Q: What does derived from a Pourbaix diagram (r²SCAN, with tabulated energies of ions and oxides) give for lead molybdenum selenide (PbMo3Se3) (space group #176)?
A: The largest driving force per Mo atom to decompose in water at pH 0 from −0.2 to 0.2 V is 1.26 eV.

Task: estimate the r²SCAN+U result for aluminum tungsten fluoride (AlWF6) (space group #12).
Answer: volume 12.5 Å³ per atom

Task: estimate the r2SCAN result for Br1 O1 Y1 (space group #166).
Answer: density 4.75 g/cm³ and energy above competing phases 14 meV/atom

Task: estimate the PBE result for half-Heusler TiCoSb.
Answer: bulk modulus 142 GPa

Task: estimate the r2SCAN result for wurtzite ZnS.
Answer: formation energy -0.98 eV per atom
Experimentally, ZnS (phase not stated) has a formation enthalpy of -205.6 kJ/mol (298 K).

Task: estimate the r2SCAN result for the Lu-Ni-Ga compound Lu2NiGa3 (space group #8).
Answer: volume 17.9 Å³ per atom

Task: estimate the r2SCAN result for Hf2Zr2In (space group P21/m).
Answer: magnetic moment 0.00 μB per atom

Q: What does r²SCAN+rVV10 give for As1 Te2 Ti2 (space group #164)?
A: The formation energy is -0.93 eV per atom.